crystal & symmetry & case & functional & remark & result & lab value \\
\hline
MoWNbS₆ & Cm & under biaxial strain of +2% in the (100) plane & PBE+D3(BJ) & - & a-axis lattice constant 11.87 Å; unit-cell parameter b 3.276 Å; lattice parameter c 9.658 Å; mass density 5.835 g/cc; nearest-neighbor distance averaged over all atoms 2.409 Å; shortest W–X distance (X in the first shell) 2.390 Å & - \\
AlAs & - & shear strain of +6.75% between the [110] and [001] directions & PBEsol & without LO-TO splitting & highest Γ-point phonon frequency 359 1/cm & unstrained AlAs (zinc blende, F-43m): highest zone-centre phonon = 363 cm⁻¹ (Raman) \\
LaBi2FeO6 & R3 & at 15 GPa & PBE0 & - & computed VBM–CBM gap 3.93 eV & - \\
CrMoN2 & Pmm2 & - & PBEsol & - & mass density 8.194 g/cc; nearest-neighbor distance averaged over all atoms 2.076 Å; a-axis lattice constant 2.707 Å; unit-cell parameter b 2.767 Å; lattice parameter c 4.761 Å; average nearest-neighbor distance at the 6-coordinate Cr site 2.065 Å & - \\
MoTiN₂ & P4/mmm & - & PET-OMat-S (machine-learned potential) & - & enthalpy of formation -0.94 eV per atom & - \\
Pt2NiCuAl5 & P3m1 & +1.5% uniaxial strain along [0001] & PET-MAD-S 1.6 (machine-learned potential) & - & energy relative to the unstrained structure 1.064 meV/atom; applied uniaxial stress (σ > 0 for tension) 1.415 GPa & - \\
B2 RuSc & Pm3̄m & - & MACE-MPA-0 (machine-learned potential) & without LO-TO splitting & highest Γ-point phonon frequency 165 1/cm & - \\
ordered Ta₀.₅Nb₀.₅P & Pmm2 & under biaxial strain of -0.5% in the (010) plane & r2SCAN & - & computed VBM–CBM gap 0.00 eV & - \\
Pb₃GeSe₄ & Pm3̄m & at the lattice parameters of Ba₃GeSe₄ & PBEsol & - & isotropic Poisson ratio (VRH) 0.137; polycrystalline longitudinal elastic wave velocity vl 2.729 km/s; aggregate shear-wave velocity VS 1.771 km/s; elastic Debye temperature θD 181.1 K & - \\
CdKCO₃F & P6̄m2 & - & HSE06@PBE & - & computed VBM–CBM gap 3.76 eV & optical gap = 5.11 eV (powder, diffuse reflectance) \\
Ni₂CoSi₆ & I4/mmm & 1.5 GPa & PBEsol & - & volume change -0.846 % & - \\
cubic perovskite AlLaO₃ & - & shear strain of +1.12% between the [001] and [110] directions & PBEsol & - & lowest q = 0 optical phonon frequency ν_opt (minus sign if imaginary) 144.6 1/cm & - \\
FeMn & Pm-3m & at 10 GPa & PBEsol & without LO-TO splitting & highest Γ-point phonon frequency 279 1/cm & - \\
GeC₁₁ & P6̄m2 & - & rev-vdW-DF2 & - & computed VBM–CBM gap 0.00 eV & - \\
WMoS3Se & P3m1 & -4.5% biaxial strain in the (0001) plane & PBE+D3(BJ) & - & energy relative to the unstrained structure 68.67 meV/atom; avg. in-plane stress (+ = tension) -14.76 GPa & - \\
Pb₂SnBaO₆ & P4/mmm & - & MACE-MPA-0 (machine-learned potential) & - & enthalpy of formation -1.33 eV per atom & - \\